tetragonal CeLaCo$_{2}$Si$_{2}$ (space group P4mm, #99) by GGA-PBEsol → heat of formation -0.69 eV per atom
rhombohedral EuAgO$_{2}$ (space group R$\bar{3}$m, #166) by GGA-PBE → average DOS within approximately ±0.2 eV of the Fermi level 1.014 states/eV per atom, average band velocity magnitude at E$_{F}$ 0.870 10⁵ m/s, spin polarization ratio near the Fermi energy 100 %, largest atomic spin magnetic moment 6.050 μ_B
CoAgCu2 (space group R3m) by EAM (force field) → G$_{H}$ 32.75 GPa, Young's modulus (Voigt–Reuss–Hill average) 90.53 GPa, elastic modulus C$_{11}$ 182.7 GPa, elastic modulus C$_{12}$ 101.3 GPa, elastic modulus C$_{13}$ 92.07 GPa, elastic modulus C$_{33}$ 218.4 GPa
cubic LiFeO$_{2}$ (space group Fd$\bar{3}$m, #227) by PBE+U → heat of formation -1.96 eV per atom; vs experiment: LiFeO2 (alloy, Fm-3m): formation enthalpy -750.7 kJ/mol (solution calorimetry)
tetragonal Pb$_{3}$Zr$_{2}$O$_{7}$ (space group I4/mmm, #139) by GGA-PBE → electron effective mass 0.39 mₑ
tetragonal K$_{3}$NbO$_{8}$ (space group I$\bar{4}$2m, #121), (100) in-plane biaxial strain of +3.6%, no out-of-plane cell relaxation by MACE-MPA-0 (machine-learned potential) → strain energy 8.908 meV/atom, avg. in-plane stress (+ = tension) 2.298 GPa
w-BN (space group P63mc) by PW91 → mean high-frequency relative permittivity 4.587, zero-frequency electronic refractive index (directional average) 2.142, double refraction (n$_{e}$ − n$_{o}$) 0.037; vs experiment: BN (cubic): electronic permittivity 4.5 (polycrystal, 298 K, hot-pressed compact of crystallites, infrared reflectivity oscillator analysis); BN (hexagonal layered (hBN), P63/mmc): size of the birefringence 0.9 (single crystal, at 250 nm, optically negative, imaging spectroscopic ellipsometry); BN (phase not stated): refractive index 2.1 (long-wavelength electronic limit)
MnGa4 (space group Im-3m) by GGA-PBEsol → average DOS within approximately ±0.4 eV of the Fermi level 0.353 states/eV per atom, largest atomic spin magnetic moment 1.054 μ_B; vs experiment: ordered moment 0.8 μB (for Mn, at 1.5 K, by neutron powder diffraction, on a polycrystal)
rhombohedral Ge$_{3}$Ga$_{2}$Te$_{6}$ (space group R3m, #160), (0001) plane strained biaxially by -1% by rev-vdW-DF2 → cell volume per atom 27.1 Å3/atom
hexagonal WVSe$_{4}$ (space group P$\bar{6}$m2, #187) by rev-vdW-DF2 → average DOS within approximately ±0.2 eV of the Fermi level 0.273 states/eV per atom, spin polarization ratio near the Fermi energy -29.22 %, largest atomic spin magnetic moment 0.838 μ_B
monoclinic InGa$_{2}$Al$_{3}$P$_{6}$ (space group Pm, #6) by MACE-MPA-0 (machine-learned potential) → cell volume per atom 21.7 Å3/atom
tetragonal Ga$_{2}$InN$_{3}$ (space group I4/mmm, #139) by GGA-PBE → heat of formation 0.19 eV per atom
Ta2Nb3N5 (space group R-3m) by GGA-PBE → cell volume per atom 10.8 Å3/atom
monoclinic SrLuAl$_{4}$Ge$_{4}$ (space group P2/m, #10), (001) plane strained biaxially by +1.6% by GGA-PBE → maximum first-shell bond length around aluminum 2.629 Å, strain perpendicular to the (001) plane -1.124 %
alpha-GeTe (space group R3m) by MACE-MPA-0 (machine-learned potential) → cell volume per atom 28.6 Å3/atom; vs experiment: GeTe (Fm-3m): volume 26.81 Å³/atom (diffraction)
rhombohedral CdGeBr$_{6}$ (space group R3, #146) by LDA → electron effective mass 0.36 mₑ
KSe3Cl (space group R3m) by MACE-MPA-0 (machine-learned potential) → heat of formation -0.45 eV per atom
rhombohedral Nb$_{4}$WC$_{5}$ (space group R$\bar{3}$m, #166), fixed Zr$_{4}$WC$_{5}$ cell by GGA-PBEsol → average DOS within approximately ±0.2 eV of the Fermi level 0.500 states/eV per atom
monoclinic Ga$_{7}$AlP$_{6}$Sb$_{2}$ (space group Pm, #6), (001) in-plane biaxial strain of -3%, no out-of-plane cell relaxation by MACE-MPA-0 (machine-learned potential) → strain energy 21.36 meV/atom, avg. in-plane stress (+ = tension) -5.233 GPa
orthorhombic W$_{3}$O$_{8}$ (space group Cmmm, #65) by PET-OMAD-S (machine-learned potential) → cell volume per atom 11.4 Å3/atom
β-Sn$_{3}$N$_{4}$ (space group P6$_{3}$/m, #176) by GGA-PBE (remark: without LO-TO splitting) → highest-frequency Γ mode without LO–TO splitting 732 1/cm
InAl2P3 (space group P3m1) by r²SCAN → K$_{0}$ 83 GPa
InBPAs (space group P3m1) by GGA-PBE → cell volume per atom 19.7 Å3/atom
tetragonal Al$_{3}$SbAs$_{2}$ (space group I$\bar{4}$m2, #119) by r²SCAN+rVV10 (remark: without LO-TO splitting) → highest-frequency Γ mode without LO–TO splitting 376 1/cm